First-principles data

At the rSCAN level, CHf4N3 (Cmmm) shows an electronic density of states near the Fermi level (within about 0.2 eV) of 0.231 states/eV per atom.
At the PBE+D3(BJ) level, stannite CZGSe (-1.5% biaxial strain in the (001) plane) shows a V/N of 22 A^3/atom. Measurements on unstrained Cu2ZnGeSe4 (I-42m) find a volume of 21.73 Å³/atom (diffraction).
According to DFT-PBE, N2SnSr (P4/nmm) (remark: doubtful: the cell is unstable against strain in DFT) has an elastic stiffness c11 of 109.1 GPa, an elastic stiffness c12 of 142.9 GPa, an elastic stiffness c13 of 50.46 GPa, an elastic stiffness c33 of 174.8 GPa and an elastic stiffness c44 of 43.98 GPa.
At the PBE+D3 level, InN (F-43m) (remark: without LO-TO splitting) shows a top zone-centre optical mode of 446 cm-1. Measurements on InN (F-43m) find a highest zone-centre phonon of 457 cm⁻¹ (film, Raman scattering).
At the SevenNet-0 (machine-learned potential) level, C2CuGaSc (P-4m2) shows a lowest Γ-point phonon frequency excluding acoustic modes (imaginary reported as negative) of 80.76 cm-1.
According to AM05, CaLiP (P-62m) has a lowest Γ-point phonon frequency excluding acoustic modes (imaginary reported as negative) of 148.1 cm-1.
According to PBE0@PBE, berlinite (AlPO4) (P3121) (-0.8% biaxial strain in the (11-20) plane) has a computed lowest direct bandgap of 8.640 eV.
According to GFN1-xTB (tight binding), Ge11Si (P3m1) has an elastic stiffness c44 of 27.67 GPa.
According to DFT-PBEsol, YTaO4 (P-4m2) (at 4 GPa) has a V/N of 11 A^3/atom. When YTaO4 (P2/c) at ambient pressure is measured, the volume is 12.22 Å³/atom (diffraction).
According to DFT (r2SCAN), GaIn3P4 (I-43m) has an electronic density of states near the Fermi level (within about 0.2 eV) of 0.296 states/eV per atom.
At the PET-OMat-S (machine-learned potential) level, GePdPtSi (P2_1/m) (-0.5% biaxial strain in the (001) plane) shows a V/N of 16 A^3/atom.
At the DFT-PBEsol level, MoNaO2 (R-3m) (+1.2% biaxial strain in the (0001) plane) shows a lattice parameter a of 2.860 Å, a lattice constant c of 17.61 Å, a ρ of 6.026 g/cc, a ⟨dNN⟩ of 2.170 Å, a shortest bond length from O to its first coordination sphere of 2.129 Å and a d_max from O to its first coordination shell of 2.294 Å. When unstrained MoNaO2 (α-NaFeO2 type, R-3m) is measured, a = 2.92, c = 17.12 Å.
At the DFT-PBEsol level, Co4NbW (F-43m) (-1.5% uniaxial strain along [110]) shows an electronic density of states near the Fermi level (within about 0.2 eV) of 1.669 states/eV per atom, an electron spin polarization in an energy window around EF of -5.93 %, a largest on-site spin moment of 0.167 μB, an energy relative to the unstrained structure of 3.028 meV atom⁻¹ and a stress along the uniaxial loading direction (positive for tension) of -5.463 GPa.
According to SevenNet-0 (machine-learned potential), Al4CdO8Zn (Cm) (remark: without LO-TO splitting) has a top zone-centre optical mode of 729 cm-1.
According to DFT-PBEsol, a sheet of MoSSe (remark: doubtful) has a CBM depth below vacuum of 4.3 eV.
According to PET-OMAD-S (machine-learned potential), AlInN3Sc (Cm) (-1.2% biaxial strain in the (001) plane) has a V/N of 13 A^3/atom.
According to RPBE, Al3O4 (Imma) (at 3 GPa) has an electronic density of states near the Fermi level (within about 0.4 eV) of 0.179 states/eV per atom.
At the DFT (r2SCAN) level, CdMgSSe (P3m1) shows a formation energy of -1.2 eV/atom.
According to CHGNet 0.3.0 (machine-learned potential), FePdCo2 (I4/mmm) (-1.2% biaxial strain in the (001) plane) has a V/N of 12 A^3/atom.
According to DFT-PBEsol, BiInLaRh2 (I4mm) has an electronic density of states near the Fermi level (within about 0.2 eV) of 0.716 states/eV per atom.
According to DFT (r2SCAN), Cu2NiSn (F-43m) has an electronic density of states near the Fermi level (within about 0.2 eV) of 0.372 states/eV per atom and an avg. Fermi velocity vF of 8.795 10⁵ m/s.
According to HSE06@PBE, BaGaLiP2 (I-4m2) (+2% uniaxial strain along [001]) has a computed lowest direct bandgap of 1.353 eV.
According to EAM (force field), Ni5Ti3 (Im-3m) has a lowest Γ-point phonon frequency excluding acoustic modes (imaginary reported as negative) of -43.64 cm-1.
According to CHGNet 0.3.0 (machine-learned potential), CaO6PbTi2 (P4/mmm) (at 4 GPa) has a V/N of 12 A^3/atom.
According to DFT-PBE, CdMgO6Sn2 (R3) (-1% biaxial strain in the (0001) plane) has an average electron effective mass of 0.23 m_0.
According to EAM (force field), fcc elemental silver has a V/N of 17 A^3/atom. When it is measured, the volume is 17.05 Å³/atom (293 K, diffraction).
According to DFT (LDA), Hg2SSe (Cm) (remark: doubtful: it includes the strain energy of another functional's geometry) has a formation energy of -0.2 eV/atom.
At the PET-OMat-S (machine-learned potential) level, SrIn2Ag (P4/mmm) (+3% uniaxial strain along [100]) shows an energy relative to the unstrained structure of 2.009 meV atom⁻¹ and a stress along the uniaxial loading direction (positive for tension) of 0.761 GPa.
At the DFT (r2SCAN) level, In2N5Sc2Y (Imm2) (remark: doubtful: it includes the strain energy of another functional's geometry) shows a formation energy of -1.2 eV/atom.
According to PW91, rhombohedral elemental bismuth (R-3m) (+1.5% uniaxial strain along [1-100]) has an energy relative to the unstrained structure of 1.089 meV atom⁻¹ and a stress along the uniaxial loading direction (positive for tension) of 0.651 GPa.
At the DFT-PBEsol level, CuPt-ordered As2GaIn (+1.2% biaxial strain in the (0001) plane) shows a lowest Γ-point phonon frequency excluding acoustic modes (imaginary reported as negative) of 47.62 cm-1.
At the EAM (force field) level, FePt3Zr2 (R-3m) shows a V/N of 17 A^3/atom.